DFT results

| compound | space group | case | method | remark | top zone-centre optical mode [1/cm] | experimental value |
|---|---|---|---|---|---|---|
| MgTe (magnesium telluride) | P-3m1 | - | r2SCAN+D3(BJ) | without LO-TO splitting | 261 | - |
| MgZrCo | Cmcm | - | r2SCAN meta-GGA | without LO-TO splitting | 279 | - |
| HfPdCuIn | F-43m | - | HSE03 | without LO-TO splitting | 157 | - |
| Ca2AuPd | Fm-3m | - | PET-OMat-S (machine-learned potential) | without LO-TO splitting | 202 | - |
| TlNaCu2Se2 | P-3m1 | - | DFT (PBEsol) | without LO-TO splitting | 213 | - |
| Mg2AuGaSe4 | I-42m | external pressure of 8 GPa | HSE06 hybrid DFT | without LO-TO splitting | 345 | - |
| CsRbSrS2O8 | R3m | - | r2SCAN+D3(BJ) | without LO-TO splitting | 1163 | - |
| Si5C | P3m1 | - | r2SCAN meta-GGA | without LO-TO splitting | 737 | - |
| ordered Mg0.25Zn0.75Se0.5Te0.5 | P3m1 | - | SevenNet-0 (machine-learned potential) | without LO-TO splitting | 281 | - |
| ZrAlGa2 | P4/mmm | in the ZrZnGa2 lattice | SevenNet-l3i5 (machine-learned potential) | without LO-TO splitting | 245 | - |
| LuTi2InC | P4/mmm | on the lattice of ScTi2InC | DFT (PBEsol) | without LO-TO splitting | 700 | - |
| MnSi2 (manganese disilicide) | P6222 | - | DFT (PBEsol) | without LO-TO splitting | 470 | - |
| Ba3NbSn2O9 | P-3m1 | - | SevenNet-0 (machine-learned potential) | without LO-TO splitting | 515 | - |
| ordered In0.6Al0.4P0.8Sb0.2 | R3m | biaxially strained by +4.5% in the (0001) plane, cell otherwise fixed | DFT (PBEsol) | without LO-TO splitting | 402 | - |
| K2Ca2SbBi | P4mm | - | r2SCAN meta-GGA | without LO-TO splitting | 199 | - |
| Rb2SICl3Br2 | Fmm2 | - | r2SCAN meta-GGA | without LO-TO splitting | 316 | - |
| Al3PAs2 | P3m1 | uniaxial [1-100] strain of -1% | DFT (PBEsol) | without LO-TO splitting | 428 | - |
| L21 CrCo2Al | - | -1% biaxial strain parallel to (001) | r2SCAN meta-GGA | without LO-TO splitting | 370 | - |
| TaPt | P4/nmm | - | DFT (PBEsol) | without LO-TO splitting | 181 | - |
| MgSc2GeN4 | I-42m | on the lattice of MgSc2SiN4 | r2SCAN+D3(BJ) | without LO-TO splitting | 744 | - |
| AlInPBi | Pmm2 | - | HSE06 hybrid DFT | without LO-TO splitting | 356 | - |
| δ-AuSn | - | -2.4% biaxial strain parallel to (0001) | r2SCAN meta-GGA | without LO-TO splitting | 145 | - |
| CsKHgTe | F-43m | - | PET-OMat-S (machine-learned potential) | without LO-TO splitting | 81 | - |
| CsAlTe2 | C2 | - | PET-OMAD-S (machine-learned potential) | doubtful; without LO-TO splitting | 358 | - |
| Hf2Mn3Ir | R-3m | -1% biaxial strain parallel to (11-20) | SevenNet-0 (machine-learned potential) | not the ground state; doubtful: it relaxed to a cell whose proportions differ from the given one's by over 8%; without LO-TO splitting | 311 | - |
| Sn3InN | Pm-3m | - | HISS | without LO-TO splitting | 103 | - |
| ordered Mg0.2Hg0.8Se0.2Te0.8 | R3m | - | GAM | without LO-TO splitting | 253 | - |
| Zr2Pd2AlSb | I-42d | - | DFT (PBEsol) | without LO-TO splitting | 293 | - |
| CsZnTlF4 | I4mm | - | r2SCAN meta-GGA | without LO-TO splitting | 403 | - |
| RbBiCl3F | Cm | - | r2SCAN meta-GGA | without LO-TO splitting | 272 | - |
| RbKSe | F-43m | - | PET-OMat-S (machine-learned potential) | without LO-TO splitting | 103 | - |
| InP (indium phosphide) | - | +1% biaxial strain parallel to (110) | r2SCAN meta-GGA | without LO-TO splitting | 292 | unstrained InP (zinc blende, F-43m): highest zone-centre phonon = 305 cm⁻¹ (single crystal, 300 K, Raman scattering) |